Task: estimate the LDA result for Ge2Si (space group Fm-3m).
Answer: density of states within about 0.2 eV of the Fermi energy 0.503 states/eV per atom and Fermi velocity averaged over the Fermi surface 11.66 10⁵ m/s

Q: What does PET-OMat-S (machine-learned potential) give for Au2Sb2Sn (space group R-3m)?
A: The enthalpy of formation is -0.08 eV per atom.

Q: What does r²SCAN give for Hf3Ni2Ta (space group Fmm2)?
A: The enthalpy of formation is -0.29 eV per atom.

Task: estimate the AM05 result for Cd2MgS3 (space group P-3m1) ((0001) in-plane biaxial strain of +4.5%) (remark: without LO-TO splitting).
Answer: top zone-centre optical mode 284 cm^-1

Q: What does r²SCAN+D3(BJ) give for CdS2Zn (space group I-42d)?
A: The enthalpy of formation is -0.93 eV per atom.

Q: What does HSE give for CaMoO6Sr2 (space group C2/m)?
A: The atomic volume is 13.8 A^3/atom.
In experiments on CaMoO6Sr2 (P21/c), the volume is 13.79 Å³/atom (diffraction).

Q: What does r²SCAN+D3(BJ) give for Au2AgSn2 (space group P-3m1)?
A: The density of states within about 0.2 eV of the Fermi energy is 0.326 states/eV per atom.

Task: estimate the r²SCAN result for NbOs3 (space group Pm-3m).
Answer: atomic volume 14.9 A^3/atom

Q: What does SCAN give for Mn3Nb2Sc (space group P4/mmm) (remark: doubtful: the cells may be in different spin or electronic states, so their differences needn't come from the stated change)?
A: The density of states within about 0.2 eV of the Fermi energy is 1.095 states/eV per atom, the spin polarisation of the electronic states near the Fermi level is -33.54 % and the maximum site-projected spin moment is 2.808 Bohr magnetons.

Q: What does HSE give for Ca3Cu2P4Zn2 (space group P-3m1) (-4.5% uniaxial strain parallel to [0001])?
A: The atomic volume is 18.3 A^3/atom.
As measured, unstrained Ca3Cu2P4Zn2 (P-3m1) has a volume of 18.71 Å³/atom (diffraction).

Task: estimate the r²SCAN result for MgV2O6 (space group C2/m) (-1.2% uniaxial strain along [100]) (remark: doubtful: a label or description may not fit the structure that was computed).
Answer: calculated band-gap energy 3.02 eV

Task: estimate the r²SCAN result for As3In4Sb (space group P3m1) (remark: metallic, and in good metals electrons carry most of the heat; the lattice part leaves out scattering by electrons, so may be too high).
Answer: softest optical mode frequency at q = 0 (negative if unstable) 31.04 cm^-1, directionally averaged lattice thermal conductivity κ_L at 300 K 12.76 W/m-K, lattice thermal conductivity κ_⊥ (normal to c) at 300 K 13.36 W/m-K and isotopically pure lattice thermal conductivity κ_pure at 300 K, averaged over x, y and z 12.79 W/m-K

Task: estimate the GGA-PBEsol result for Y2PtAl (space group Amm2).
Answer: bulk elastic modulus 84 GPa

Task: estimate the r²SCAN+SOC result for BrCl5Cs2Pb2 (space group Cm).
Answer: calculated band-gap energy 2.78 eV

Q: What does r²SCAN give for Ga5AlN2P4 (space group P3m1) (+1.6% biaxial strain in the (11-20) plane)?
A: The ε_⊥ (normal to the (11-20) plane) is -1.092 %.

Task: estimate the HSEsol result for Ti (space group P6/mmm) (+0.75% uniaxial strain along [0001]) (remark: without LO-TO splitting).
Answer: top zone-centre optical mode 253 cm^-1

Q: What does MS2 give for PdRh2 (space group I4/mmm)?
A: The density of states within about 0.2 eV of the Fermi energy is 1.581 states/eV per atom and the Fermi velocity averaged over the Fermi surface is 3.596 10⁵ m/s.

Task: estimate the GGA-PBEsol result for CuNiSrZn (space group R3m).
Answer: atomic volume 19.4 A^3/atom

Q: What does PET-OMat-S (machine-learned potential) give for CdHg2Te5Zn2 (space group R3m)?
A: The arithmetic mean of the Voigt and Reuss shear moduli is 15.39 GPa, the VRH-averaged elastic modulus E is 40.45 GPa, the C11 is 59.68 GPa, the C12 is 25.39 GPa, the C13 is 22.18 GPa and the C33 is 67.78 GPa.

Q: What does GGA-PBEsol give for PbScO2F (space group P21/m)?
A: The enthalpy of formation is -2.70 eV per atom.

Task: estimate the PET-MAD-S 1.6 (machine-learned potential) result for TiTaAl (space group P63/mmc).
Answer: C44 72.21 GPa, Poisson's ratio ν_H in the Hill approximation 0.236, isotropic aggregate V_P 5.488 km s⁻¹, transverse elastic wave velocity in the polycrystal 3.226 km s⁻¹ and Debye temperature (elastic) 417.3 K

Task: estimate the r²SCAN result for InMgNSc2 (space group P4/mmm) (remark: without LO-TO splitting).
Answer: top zone-centre optical mode 483 cm^-1

Q: What does GGA-PBEsol give for GaNiZn (space group Pmmm)?
A: The bulk elastic modulus is 119 GPa.

Task: estimate the GGA-PBEsol result for Au4Ga3Hf4In (space group P-43m) (remark: without LO-TO splitting).
Answer: top zone-centre optical mode 194 cm^-1

Task: estimate the PET-MAD-S 1.6 (machine-learned potential) result for CaMgS2 (space group P4/mmm) ((001) in-plane biaxial strain of +3.6%).
Answer: strain energy 22.94 meV/atom and average in-plane stress (σ_xx + σ_yy)/2 (tensile > 0) 4.532 GPa

Q: What does r²SCAN give for Sc2HfIr2 (space group P-3m1) (+2.25% uniaxial strain along [11-20])?
A: The unit-cell edge length a is 4.481 angstrom, the lattice constant c is 5.623 angstrom, the density ρ is 10.94 g/cm³, the mean NN distance is 2.740 angstrom, the shortest Sc–neighbor distance in the first coordination shell is 2.769 angstrom and the longest Sc–X distance (X = first-shell neighbor) is 3.261 angstrom.

Q: What does r²SCAN give for In2ZnGeN4 (space group I-4)?
A: The atomic volume is 13.3 A^3/atom.

Task: estimate the r²SCAN result for CdGa2Se4 (space group P-42m).
Answer: ε(0) 10.1
In the lab, CdGa2Se4 (I-4) shows a static permittivity of 8.2 (along c).

Q: What does HSE give for TaVCu6Zn4 (space group I4/mmm)?
A: The bulk elastic modulus is 130 GPa.

Task: estimate the r²SCAN result for AlO4W (space group C2/m) (applied [100]–[010] shear of +3%).
Answer: strain energy 4.325 meV/atom and tangential stress 4.651 GPa

Q: What does PET-OMat-S (machine-learned potential) give for H6IrY (space group R-3m)?
A: The bulk elastic modulus is 74 GPa.

Task: estimate the r²SCAN result for AlGaLa2O6 (space group R-3).
Answer: calculated band-gap energy 4.73 eV